{"formula": "PbHg3SSe3", "sg": "P3m1", "case": "-3% biaxial strain in the (0001) plane", "xc": "vdW-DF", "volume per atom [Å³ per atom]": 32.8}
{"formula": "Co3V2Zr", "sg": "P4/mmm", "xc": "DFT (PBEsol)", "C44 [GPa]": 66.70, "polycrystalline Poisson's ratio ν (Hill average)": 0.383}
{"formula": "Cu2Pd5", "sg": "C2/m", "case": "on the lattice of Pt2Pd5", "xc": "DFT (r2SCAN)", "calculated energy gap [eV]": 0.00}
{"formula": "HgInLaTe3", "sg": "Cmcm", "xc": "BEEF-vdW", "bulk modulus B [GPa]": 18}
{"formula": "CsSbTe2", "sg": "R3m", "xc": "DFT (PBEsol)", "bulk modulus B [GPa]": 28}
{"formula": "LiLuNiPb", "sg": "F-43m", "xc": "DFT (PBEsol)", "bulk modulus B [GPa]": 86}
{"formula": "valentinite (O3Sb2)", "case": "-1.5% uniaxial strain parallel to [001]", "measured": "O3Sb2 (Pccn): a = 4.911, b = 12.464, c = 5.412 Å (diffraction, on the paper's own axes); unstrained O3Sb2 (orthorhombic (valentinite), Pccn): density = 5.67 g/cm³ (298 K)", "xc": "DFT (PBEsol)", "length of lattice vector a [Å]": 4.935, "lattice parameter b [Å]": 12.25, "c-axis length [Å]": 5.301, "crystallographic density D_x [g/cm^3]": 6.040, "average nearest-neighbour interatomic distance [Å]": 2.020, "distance from antimony to the closest atom in its first coordination shell [Å]": 2.008}
{"formula": "MgAuP", "sg": "P63/mmc", "case": "at 4 GPa", "xc": "DFT (PBEsol)", "near-Fermi-level density of states (DOS, window half-width ≈ 0.2 eV) [states/eV per atom]": 0.218}
{"formula": "C3N2NbSi4", "sg": "R-3m", "xc": "DFT (PBEsol)", "near-Fermi-level density of states (DOS, window half-width ≈ 0.2 eV) [states/eV per atom]": 0.251}
{"formula": "CoMgSc2", "sg": "P4/mmm", "xc": "hybrid DFT (HSE06)", "calculated energy gap [eV]": 0.00}
{"formula": "PbCdSn4S6", "sg": "P2/m", "xc": "DFT (r2SCAN)", "length of lattice vector a [Å]": 7.133, "lattice parameter b [Å]": 4.104, "c-axis length [Å]": 9.965, "crystallographic density D_x [g/cm^3]": 5.618, "average nearest-neighbour interatomic distance [Å]": 2.808, "angle between the a and c axes of the conventional cell [°]": 90.35}
{"formula": "N3TiVZr", "sg": "P-3m1", "case": "ordering with P-3m1 symmetry, 0% of pairs unlike", "xc": "DFT (r2SCAN)", "near-Fermi-level density of states (DOS, window half-width ≈ 0.4 eV) [states/eV per atom]": 0.570, "relative energy vs. P3m1 ordering [meV/atom]": 7.430}